| Compound | Symmetry | Theory | Remark | Result | measured |
|---|---|---|---|---|---|
| NaBrO3 | #198 | DFT-PBE | - | heat of formation -0.57 eV/atom | formation enthalpy -334.09 kJ/mol, or -0.69252 eV/atom (298 K) |
| NiPd2F6 | #136 | a study of an altermagnet's splitting in HSE06 (with r²SCAN's k-mesh correction) | from a coarse k-mesh | mean altermagnetic spin-splitting energy calculated with the HSE06 hybrid functional 0.040 eV | - |
| BaCdTe2 | #140 | DFT-HSE06 | - | heat of formation -1.25 eV/atom | - |
| Y2Co3Al | #152 | DFT-r2SCAN | - | total magnetic moment per atom 0.65 Bohr magnetons per atom | - |
| CsAuO | #139 | DFT-PBE | - | mass per unit volume 6.75 g cm⁻³; energy relative to competing phases -74 meV/atom; cohesive energy E_c 3.15 eV/atom | CsAuO (tetragonal, KAgO type, I-4): density 7.26 g/cm³ (directly measured density) |
| AlSnF6 | #148 | DFT-r2SCAN | - | mass per unit volume 4.14 g cm⁻³; energy relative to competing phases 159 meV/atom; cohesive energy E_c 4.59 eV/atom | - |
| CsIn2CrCl6 | #8 | r²SCAN+U | - | total magnetic moment per atom 0.00 Bohr magnetons per atom | - |
| KCo4Se4 | #65 | DFT-r2SCAN | - | mean atomic volume 22.9 Å^3/atom | - |
| TiFeP | Pnma | DFT-PBE | - | heat of formation -1.08 eV/atom | - |
| EuZnAsF | #129 | DFT-r2SCAN | - | G 34.5 GPa; tensile modulus 87 GPa | - |
| MgTiF6 | #225 | DFT-HSE06 | - | calculated band gap 6.94 eV | - |
| WCo3B2 | #191 | DFT-PBE | - | G 170 GPa; tensile modulus 428 GPa | - |
| MgPd3O4 | #218 | DFT-HSE06 | - | calculated band gap 0.82 eV | - |
| RbMgBe2F7 | #166 | DFT-r2SCAN | - | mass per unit volume 2.68 g cm⁻³; energy relative to competing phases 71 meV/atom; cohesive energy E_c 4.97 eV/atom | - |
| Fe3(PO4)2F2 | #5 | a study of an altermagnet's splitting in HSE06 (with r²SCAN+U's k-mesh correction) | from a coarse k-mesh | mean altermagnetic spin-splitting energy calculated with the HSE06 hybrid functional 0.095 eV | - |
| Cr2S2Cl | Pnma | DFT-r2SCAN | - | maximum magnetic moment on an individual atom 3.38 μ_B; saturation magnetization 0.86 T; modulus of the electron spin polarization P(E_F) 100 %; energy gain of the FM state over the most stable alternative spin configuration 4 meV per magnetic atom | - |
| Bi2AuO4Br | #140 | r²SCAN+rVV10 | - | total magnetic moment per atom 0.00 Bohr magnetons per atom | - |
| Rb3CuO2 | #136 | an optimally tuned hybrid with spin-orbit coupling | - | calculated band gap 3.95 eV | - |
| CrS | #129 | DFT-r2SCAN | - | mean atomic volume 48.0 Å^3/atom | CrS (P63/mmc): volume 14.81 Å³/atom (diffraction) |
| Co6PdPt | #225 | DFT-r2SCAN | - | heat of formation -0.02 eV/atom | - |
| BaCdOS | #186 | DFT-HSE06 | - | calculated smallest direct gap 3.04 eV | - |
| AlV(OH)6 | P1 | DFT-PBEsol | - | mass per unit volume 3.12 g cm⁻³; DOS at E_F 0.30 per eV per atom | - |
| TlMoCl6 | P-31m | r²SCAN+U+rVV10 | - | mean atomic volume 27.4 Å^3/atom | - |
| NaVMoO6 | #8 | DFT-r2SCAN | - | mass per unit volume 3.82 g cm⁻³; energy relative to competing phases 3 meV/atom; cohesive energy E_c 5.47 eV/atom | - |